At the HSE06 level, a sheet of MgCdCl4 shows a CBM depth below vacuum of 3.05 eV. At the PBEsol level, Al1 N6 Sc5 in C2/m, No. 12 (-1% biaxial strain in the (001) plane) shows a distance from N to its farthest first-shell neighbor of 2.251 Å and a strain along the (001) plane normal of 0.634 %. According to PET-OMAD-S (machine-learned potential), ordered InP0.25Sb0.75 in P3m1, No. 156 has a volume per atom of 32.2 Å³/atom. At the LDA level, AuCuSn2 in Pmma (+1.5% shear strain between [100] and [001]) shows an electronic density of states near the Fermi level (within about 0.2 eV) of 0.339 states/eV per atom, an E(ε) − E(0) of 0.601 meV per atom and a shear component of the stress tensor of 0.634 GPa. At the PBEsol level, ordered BaZr0.5Ti0.5O3 in P4/mmm, No. 123 (-1.5% uniaxial strain along [110]) shows a cell parameter a of 4.078 Å, a length of lattice vector c of 8.156 Å, a ρ_calc of 6.242 g/cm^3, an average nearest-neighbor distance of 2.167 Å, a shortest Ba nearest-neighbour distance of 2.824 Å and a distance from Ba to its farthest first-shell neighbor of 2.944 Å. At the MACE-MPA-0 (machine-learned potential) level, platinum digermanide in Cmce, No. 64 shows a formation energy of -0.30 eV/atom. According to SCAN, Ge2Ga2S5 in P-3m1 has an electronic density of states near the Fermi level (within about 0.2 eV) of 0.080 states/eV per atom. At the PBEsol level, lutetium monoselenide in F-43m, No. 216 shows a formation energy of -1.17 eV/atom. At the PBEsol level, C1 Hf1 N8 Si4 in Pm, No. 6 shows a ρ_calc of 4.587 g/cm^3, an average nearest-neighbor distance of 1.669 Å, a cell parameter a of 7.551 Å, a unit-cell parameter b of 2.926 Å, a length of lattice vector c of 7.707 Å and an interaxial angle β in the conventional cell of 118.1 degrees. At the MACE-MPA-0 (machine-learned potential) level, thallium fluoride in Pm-3m, No. 221 shows a volume per atom of 20.3 Å³/atom. In the lab, TlF (Pma2) shows a volume of 21.63 Å³/atom (diffraction). At the r2SCAN level, YLuAl2O6 in P-3m1 (+3.6% uniaxial strain along [0001]) shows a hole effective mass mh* harmonically averaged over directions of 1.321 m₀, an E(ε) − E(0) of 8.017 meV per atom and an applied uniaxial stress (σ > 0 for tension) of 6.442 GPa. According to PBEsol, zinc silicon nitride in R3m, No. 160 has a hole effective mass mh* harmonically averaged over directions of 0.565 m₀, an arithmetic mean of the Voigt and Reuss shear moduli of 92.83 GPa, a Hill Young's modulus EH of 238.7 GPa, a C11 of 335.8 GPa and a C12 of 122.3 GPa. At the HSE06@PBE level, Al1 Ga2 N4 Y1 in P-42m, No. 111 shows a computed energy gap of 2.69 eV. According to HSE06@PBE, cubic zirconium oxysulfide (+2.25% biaxial strain in the (001) plane) has a computed Eg^dir of 4.334 eV. According to SevenNet-l3i5+D3(BJ) (machine-learned potential), hafnium(IV) nitride in Fd-3m, No. 227 has an arithmetic mean of the Voigt and Reuss shear moduli of 63.98 GPa, a Hill Young's modulus EH of 173.0 GPa, a C11 of 248.4 GPa, a C12 of 167.5 GPa and a C44 of 86.97 GPa. According to HSE06, 2H-copper aluminum oxide has a computed Eg^dir of 4.066 eV.